Simulation summary

Calculations on triclinic NbI5 [#2] with r2SCAN+D3(BJ) yield a cell volume per atom of 39 Å³ per atom. Experiment gives it a volume of 37.95 Å³/atom (diffraction). With DFT-PBEsol, we obtain for orthorhombic SnSi3O8 [#71] ([100] axis strained uniaxially by -1.5%) an effective mass of electrons of 0.35 m₀. With DFT-HSE06, we obtain for Ni12AlP3 [P4/mmm] (-1.6% biaxial strain in the (100) plane) a density of states within about 0.4 eV of the Fermi energy of 0.390 states/eV per atom, an energy difference ΔE with respect to the unstrained lattice of 5.660 meV atom⁻¹ and a mean in-plane stress σ_∥ (positive = tensile) of -5.507 GPa. With DFT-HSE06, we obtain for YLuN2 [P-3m1] a ΔE_f of -1.9 eV atom⁻¹. Calculations on monoclinic WSnS4 [#8] (lattice parameters set to WSnSe4 values) with HSE12+SOC yield a density of states within about 0.2 eV of the Fermi energy of 0.159 states/eV per atom. With PBEsol+DMFT, we obtain for monoclinic TaTiW4 [#12] a maximum long-time d-shell magnetic moment in the paramagnetic phase of 0.095 μB, a maximum instantaneous local moment of a d shell of 1.586 μB and a quasi-particle mass in units of the bare band mass of 1.030. With DFT-HSE06, we obtain for hexagonal Zn4ScAlO7 [#194] a calculated minimum direct energy gap of 3.673 eV. Calculations on orthorhombic Pd3Ni3Cd2 [#47] with DFT-PBEsol yield a density of states within about 0.2 eV of the Fermi energy of 1.029 states/eV per atom, a spin polarisation in the vicinity of the Fermi level of -48.10 %, a G_VRH of 52.70 GPa, a VRH Young's modulus of 143.1 GPa, a largest local magnetic moment (spin contribution) of 0.526 μB and a Poisson's ratio (Hill) of 0.358. Calculations on stannite Cu2CdGeSe4 (biaxially strained by -1% in the (001) plane) with DFT-HSE06 yield a calculated minimum direct energy gap of 0.901 eV. Experimentally, unstrained Cu2CdGeSe4 (tetragonal stannite, I-42m) has a band gap of 1.2 eV (single crystal, 300 K, optical absorption). Calculations on cubic Ni2Si [#225] with DFT-PBEsol (remark: without LO-TO splitting) yield a highest optical phonon frequency at Γ of 405 1/cm. With DFT-r2SCAN, we obtain for tetragonal Hf5Bi4 [#87] (biaxially strained by -1.6% in the (001) plane) a cell volume per atom of 26 Å³ per atom. With PET-OMat-S (machine-learned potential), we obtain for trigonal AgAuNiBi [#156] a c11 of 68.99 GPa, a c12 of 69.09 GPa, a c13 of 80.49 GPa, a c33 of 121.6 GPa and a c44 of -12.50 GPa. With DFT (LDA), we obtain for tetragonal CSe2 [#136] (remark: doubtful: it relaxed to a cell whose proportions differ from the given one's by over 8%) an effective mass of electrons of 0.66 m₀. With SOGGA11, we obtain for orthorhombic SnGe4Se5 [#71] ([001] axis strained uniaxially by -1%) a cell volume per atom of 22 Å³ per atom. With DFT-PBEsol, we obtain for La3PdGa5 [P-62m] a density of states within about 0.2 eV of the Fermi energy of 0.617 states/eV per atom. Calculations on Cu3Au-type TiPt3 ([001] axis strained uniaxially by +1%) with DFT-r2SCAN yield a cell volume per atom of 15 Å³ per atom. In experiments on unstrained TiPt3 (Pm-3m), the volume is 14.80 Å³/atom (diffraction). With HSE06+D3(BJ), we obtain for rhombohedral P ([1-100] axis strained uniaxially by -0.5%) a calculated energy band gap of 0.0 eV. When unstrained P (black phosphorus, Cmce) is measured, the band gap is 0.3 eV (bulk). Calculations on rhombohedral Ti3VTe6 [#148] with HISS (remark: doubtful) yield a calculated energy band gap of 0.7 eV. With DFT-r2SCAN, we obtain for monoclinic NiIrGe2 [#14] (biaxially strained by -0.75% in the (001) plane) a cell volume per atom of 14 Å³ per atom. With EAM (force field), we obtain for monoclinic TaW5 [#12] (remark: without LO-TO splitting) a highest optical phonon frequency at Γ of 226 1/cm. With DFT (LDA), we obtain for tetragonal Ti4MnAg3 [#123] (remark: doubtful) a ΔE_f of -0.1 eV atom⁻¹. With DFT-PBEsol, we obtain for CoAg2Cu2Al5 [Cm] a cell volume per atom of 15 Å³ per atom. Calculations on BaCa5O6 [C2/m] with DFT-PBEsol yield a calculated energy band gap of 3.1 eV. With DFT-r2SCAN, we obtain for tetragonal Gd2CrO6 [#121] a magnetic moment of 1.6 μB per atom. With DFT-HSE06, we obtain for V2Nb2O7 [C2/m] a magnetic moment of 0.5 μB per atom. With TM, we obtain for tetragonal Ti2NbAl5 [#139] a density of states within about 0.2 eV of the Fermi energy of 0.620 states/eV per atom. Calculations on trigonal Ba2NiAg3Si2 [#156] with r2SCAN-L yield a density of states within about 0.2 eV of the Fermi energy of 0.451 states/eV per atom. With CAM-B3LYP, we obtain for rhombohedral KNaSrCaI6 [#146] a calculated minimum direct energy gap of 7.631 eV. With DFT-PBEsol, we obtain for Ag2ZnO4 [I41/a] a cell volume per atom of 11 Å³ per atom. Calculations on rhombohedral Pb2CdSnTe4 [#166] with SevenNet-l3i5 (machine-learned potential) yield an incompressibility of 40 GPa. With DFT-PBEsol, we obtain for TaNbWMo [P4222] a density of states within about 0.4 eV of the Fermi energy of 0.705 states/eV per atom, a G_VRH of 87.61 GPa, a VRH Young's modulus of 235.1 GPa, a largest normal-mode wavenumber at the simulation cell's Brillouin-zone center of 247.4 1/cm, an energy per atom referenced to the F-43m atomic arrangement of -1.652 meV atom⁻¹ and a Poisson's ratio (Hill) of 0.342. Measurements on TaNbWMo (Im-3m) find a Young's modulus of 220 GPa (296 K, from compression stress-strain curve, compression test). With SevenNet-l3i5 (machine-learned potential), we obtain for hexagonal CaGaIn [#194] a c44 of 14.91 GPa, a Poisson's ratio (Hill) of 0.365, a polycrystalline longitudinal sound velocity of 3.315 km/s, a polycrystalline shear wave velocity of 1.530 km/s and a Θ_D (elastic) of 175.1 K.